DFT results

* Ca3Ag2Al7 (R-3m), Pd substituting for Ag, 1 in 8: PBEsol energy of substitution -1.2 eV
* (0 1 0) Li₂BrI surface (Cm), film thickness 10.8 Å: LDA (remark: doubtful: it includes the strain energy of another functional's geometry) surface energy per unit area 0.2 J m⁻²
* V₂Mo (Fd-3m), neutral vanadium antisite on the Mo site, 24-atom host supercell, Mo-rich regime: MS1 formation energy 0.0 eV
* HfTiNbSi₆ (Cm), neutral Si vacancy (next to 1 Nb, 5 Si and 4 Ti), pure-element reservoirs, 36-atom supercell: PBEsol formation energy 2.5 eV
* Ba₂VN₃ (Cmce), P substituting for N (site 2 of 3), 1 in every 12 substituted: LDA (remark: doubtful: it includes the strain energy of another functional's geometry) energy of substitution 1.2 eV
* In2Ga2N3As (Cm), neutral F interstitial, 32-atom cell, from the pure elements: HSE06 (remark: doubtful: it includes the strain energy of another functional's geometry) formation energy -3.1 eV
* W₂Fe₃P (P6₃/mmc): r2SCAN magnetic moment 1.2 μB/atom
* PdAuSn6Sb2 (C2), (100) surface, 5.8 Å film: r2SCAN (remark: doubtful: the cells may differ in a second way, such as a distortion that only some of them made, so their differences needn't come from the stated change) WF 4.0 eV
* (1 0 1) SrGaAlSe₄ surface (P4/nbm), film thickness 9.6 Å: PBEsol electron affinity (EA) 3.8 eV
* V₂CoGa (P4/mmm), neutral Ga vacancy, pure-element reservoirs, 32-atom supercell: MACE-MPA-0 (machine-learned potential) formation energy 2.9 eV
* (1 1 0) Zr₂AuAg surface (P4mm), film thickness 9.8 Å: optB88-vdW DOS within ~0.2 eV of E_F 0.786 states/eV per atom
* Ca3ZnAl3Sn2 (P31m), In substituting for Sn, 1 in 12: r2SCAN DOS within ~0.4 eV of E_F 0.324 states/eV per atom
* (1 0 0) WPtAu surface (P4/nmm), film thickness 5.5 Å: HSE06 calculated band gap 0.0 eV
* (1 1 0) PdNiCu surface (I4mm), film thickness 9.4 Å: HSE06 calculated band gap 0.0 eV
* Mg₃Zn₄S₂Se₅ (R3m), As substituting for S (next to 4 Zn), 1 in every 6 substituted: PBEsol (remark: doubtful: the moment doesn't fit the electron count, so bands are partly filled on this k-mesh) net spin magnetic moment per cell 0.750 μB, highest spin magnetic moment among all atomic sites 0.183 μB
* Mg₂IrSi₂ (P4/mbm), neutral Si interstitial, pure-element reservoirs, 40-atom supercell: r2SCAN (remark: doubtful: it includes the strain energy of another functional's geometry) formation energy 0.9 eV
* CsRbO (R3m): MGGAC calculated lowest direct bandgap 1.692 eV
* Ni₃InAl₂ (P4/mmm): PBEsol DOS within ~0.2 eV of E_F 0.370 states/eV per atom
* TiW2NbO8 (Cmm2): HSE06 DOS within ~0.4 eV of E_F 0.246 states/eV per atom
* MnAl₅ (P6₃22): PBEsol+SOC calculated band gap 0.0 eV
* Pt4Cu (I4/m), (110) surface, 12.9 Å film: r2SCAN+SOC DOS within ~0.2 eV of E_F 1.225 states/eV per atom
* (1 1 0) Ti₂GeSi₃ surface (Pmm2), film thickness 6.7 Å: r2SCAN+D3(BJ)+SOC calculated band gap 0.0 eV
* ScZrTiAl (P4/nmm): PBEsol bulk elastic modulus 92 GPa
* Cs2MgBr4 (I4/mmm), (100) surface, 5.4 Å film: r2SCAN surface energy per unit area 0.1 J m⁻²
* monoclinic NaNiO₂: r2SCAN cell volume per atom 10 Å^3/atom [measured: volume = 9.98 Å³/atom (diffraction)]
* K₃MnH₅ (I4/mcm), neutral K vacancy (10-fold site), 36-atom supercell: HSE06 (remark: not the ground state) calculated maximum bandgap in the neighbourhood of the Fermi energy 1.526 eV, calculated energy gap between occupied and unoccupied states 0.000 eV, net spin magnetic moment per cell 19 μB, highest spin magnetic moment among all atomic sites 4.379 μB
* YScCu (P31m), neutral Cu vacancy (3-fold site), pure-element reservoirs, 27-atom supercell: r2SCAN+D3(BJ) formation energy 1.1 eV
* MgLa₂Pt₃Zn₄ (C222), Hg substituting for Zn (site 1 of 3), 1 in every 12 substituted: PBEsol energy of substitution 0.4 eV
* Hf2FeN2 (I4/mmm): HSE06 calculated band gap 0.0 eV
* U₃Bi₄ (I-43d), Sn substituting for Bi, 6.25% Sn doping: LDA DOS within ~0.4 eV of E_F 2.964 states/eV per atom, spin polarization near E_F 79.71 %, net spin magnetic moment per cell 24.12 μB, highest spin magnetic moment among all atomic sites 1.908 μB
* Mn4Fe2GeSi (P-4m2): r2SCAN DOS within ~0.4 eV of E_F 0.666 states/eV per atom, spin polarization near E_F -3.93 %, highest spin magnetic moment among all atomic sites 3.283 μB
* (0 0 1) fcc Pt surface, film thickness 9.8 Å: PBEsol DOS within ~0.2 eV of E_F 1.778 states/eV per atom